| crystal | space group | theory | average volume per atom [A^3/atom] | experimental value |
|---|---|---|---|---|
| CuNa3Te2 | I4_132, cubic | r²SCAN+rVV10 | 29.5 | - |
| Ir5Mg2Nb5Sb2Zn3 | Imm2, orthorhombic | DFT (r2SCAN) | 17.5 | - |
| Bi3FGe3H2O2Se9Sr3 | C2/m, monoclinic | r²SCAN+rVV10 | 23.8 | - |
| AlGeLiO4 | P4_122, tetragonal | r²SCANh | 9.2 | AlGeLiO4 (R-3): volume 11.98 Å³/atom (diffraction) |
| NScTi | P4/nmm, tetragonal | revTPSS | 13.6 | - |
| MnSe6Ta3 | P6_322, hexagonal | r²SCAN+rVV10 | 20.5 | - |
| BaS2 | C2/c, monoclinic | r²SCAN+rVV10 | 29.2 | volume 29.04 Å³/atom (diffraction) |
| LaHfN2 | R-3m | DFT (PBEsol) | 14.1 | - |